Computed values

At the r²SCAN level, AuHgS in C2/m, no. 12 shows a volume of 25 Å³/atom.
At the GGA-PBEsol level, La3GaSi in P21/m, no. 11 (remark: without LO-TO splitting) shows a highest optical phonon frequency at Γ of 276 cm⁻¹.
At the vdW-DF2 level, Mn_Fe in FeRhNi6 in P4/mmm, no. 123 (substituted fraction x = 1/4) (remark: doubtful: it includes the strain energy of another functional's geometry) shows a substitution energy of -0.1 eV.
At the r2SCAN+D4 level, Ag2S3(100) surface in Fdd2, no. 43 (9.0 Å thick film) shows a computed minimum direct band gap of 1.027 eV.
At the GGA-PBEsol level, B5PAs2Sb2 in Imm2, no. 44 shows a lowest optical phonon frequency at Γ (imaginary shown as negative) of 96.90 cm⁻¹.
At the GGA-PBEsol level, neutral V_Co (next to 12 Co) in Co7Ga in Fm-3m, no. 225 (calculated in a cell of 32 atoms) (remark: doubtful) shows a total magnetization of the cell of 40.51 μ_B.
At the r²SCAN level, YbBr2 in Pbcn shows a volume of 33 Å³/atom. In experiments on YbBr2 (Pnnm), the volume is 33.46 Å³/atom (diffraction).
At the SevenNet-l3i5 (machine-learned potential) level, Ni2CuAl3 in P4/mmm, no. 123 shows an elastic stiffness coefficient c44 of 70.35 GPa and an isotropic Poisson ratio (VRH) of 0.371.
At the HSE level, neutral V_Se (site 2 of 2) in Sc5Se4S in Immm, no. 71 (calculated in a cell of 30 atoms) shows a density of states N(E) averaged over approximately EF ± 0.4 eV of 0.490 states/eV per atom.
According to r²SCAN, Ag4Al in C2/m, no. 12 has a density of states N(E) averaged over approximately EF ± 0.4 eV of 0.269 states/eV per atom.
According to r2SCAN+rVV10, the (11-20) surface of CoPt2Ni4 in R3m (3.9 Å film) has a density of states N(E) averaged over approximately EF ± 0.2 eV of 0.915 states/eV per atom, a spin polarization around the Fermi energy of -54.93 % and a largest atomic spin magnetic moment of 2.189 μ_B.
According to evGW@r2SCAN, Sr substituting for Ca in cubic CaSiO3 perovskite in Pm-3m (25% Sr) has a computed maximum gap around the Fermi energy of 6.868 eV and a computed HOMO-LUMO gap of 6.868 eV.
At the HSE level, Ge_O in rocksalt CaO (6.25% Ge doping) shows a computed HOMO-LUMO gap of 0.351 eV, a total magnetization of the cell of 2 μ_B and a largest atomic spin magnetic moment of 0.723 μ_B.
At the HSE level, Hg_Al (next to 2 P and 2 Sb) in Al3P2Sb in I-4m2, no. 119 (substituted fraction x = 1/15) (remark: doubtful: it includes the strain energy of another functional's geometry) shows a substitution energy of 1.6 eV.
At the OFR2 level, Sc4Si3GeO14 in R-3m, no. 166 (remark: doubtful: it includes the strain energy of another functional's geometry) shows a formation energy of -3.1 eV/atom.
At the r²SCAN level, Pd substituting for Ag in Ba5Ag2Sn in Fmmm (1 in 8) shows a lattice parameter a of 12.73 Å, a length of lattice vector b of 12.78 Å, a unit cell dimension c of 16.01 Å, an average distance from the dopant site to its nearest neighbor of 2.877 Å and a change in average atomic volume of -0.965 %.
According to r2SCAN-L, Sn_As in Sc2PAs in P4/mmm, no. 123 (substituted fraction x = 1/8) has a density of states N(E) averaged over approximately EF ± 0.4 eV of 0.208 states/eV per atom.
According to r2SCAN+D3(BJ), As_S in Cs2SeS2 in Cmc21, no. 36 (substituted fraction x = 1/12) has a total magnetization of the cell of 1 μ_B and a largest atomic spin magnetic moment of 0.300 μ_B.
According to r²SCAN, HfSc3Zn2Al6 in R3m, no. 160 has a formation energy of -0.5 eV/atom.
At the optB88-vdW level, Bi_Ag (3-fold site) in Ag5Pb2O6 in P-31m, no. 162 (substituted fraction x = 1/10) shows a density of states N(E) averaged over approximately EF ± 0.4 eV of 0.245 states/eV per atom.
According to HSE, Re substituting for Mo in Hf2MoFe3 in R-3m (1 in 4) (remark: not the ground state) has a density of states N(E) averaged over approximately EF ± 0.4 eV of 0.444 states/eV per atom, a spin polarization around the Fermi energy of 20.24 %, a total magnetization of the cell of 23.37 μ_B and a largest atomic spin magnetic moment of 2.782 μ_B.
At the GGA-PBEsol level, neutral V_As (site 1 of 3) in Ga5AlP3As3 in P3m1, no. 156 (calculated in a cell of 36 atoms) (remark: doubtful) shows a total magnetization of the cell of 0.500 μ_B and a largest atomic spin magnetic moment of 0.046 μ_B.
At the optB88-vdW level, Ge_As (site 4 of 4) in In7GaAs8 in P2, no. 3 (substituted fraction x = 1/16) shows a substitution energy of 1.0 eV.
At the PBEsol+SOC level, MnNiSe2(10-10) surface in P-3m1, no. 164 (9.4 Å thick film) shows a density of states N(E) averaged over approximately EF ± 0.2 eV of 0.475 states/eV per atom and a largest atomic spin magnetic moment of 3.914 μ_B.
At the GGA-PBEsol level, a neutral Co vacancy (site 2 of 4) in TaNbW2Co8 in P3m1 (36-atom cell, from the pure elements) (remark: doubtful: the cells may be in different spin or electronic states, so their differences needn't come from the stated change) shows a formation energy E_f of 2.3 eV.
According to DSH, a neutral S interstitial in HfZrS4 in C2/c (36-atom cell) has a computed maximum gap around the Fermi energy of 2.043 eV and a computed HOMO-LUMO gap of 2.043 eV.
At the r²SCAN level, V8Ir(100) surface in I4/mmm, no. 139 (4.4 Å thick film) shows an electron work function of 3.7 eV.
According to MVS, As substituting for S (site 1 of 2) in AuAgS4 in P2/c (1 in 16) has a computed maximum gap around the Fermi energy of 0.204 eV and a computed HOMO-LUMO gap of 0.000 eV.
According to HSE, the (10-10) surface of Hf2Co3Al in P63/mmc (13.0 Å film) (remark: doubtful: it includes the strain energy of another functional's geometry) has a surface energy σ of 2.6 J m⁻².
At the PET-OMAD-S+D3(BJ) (machine-learned potential) level, Ba2GeBi2(010) surface in C2/m, no. 12 (6.9 Å thick film) shows a surface energy σ of 0.7 J m⁻².
At the HISS level, a neutral vanadium-on-Se antisite in V5Se2S2 in C2/m, no. 12 (calculated in a cell of 27 atoms) shows a density of states N(E) averaged over approximately EF ± 0.4 eV of 0.396 states/eV per atom.
According to GGA-PBEsol, Au2SnBi in P-6m2, no. 187 has a volume of 24 Å³/atom.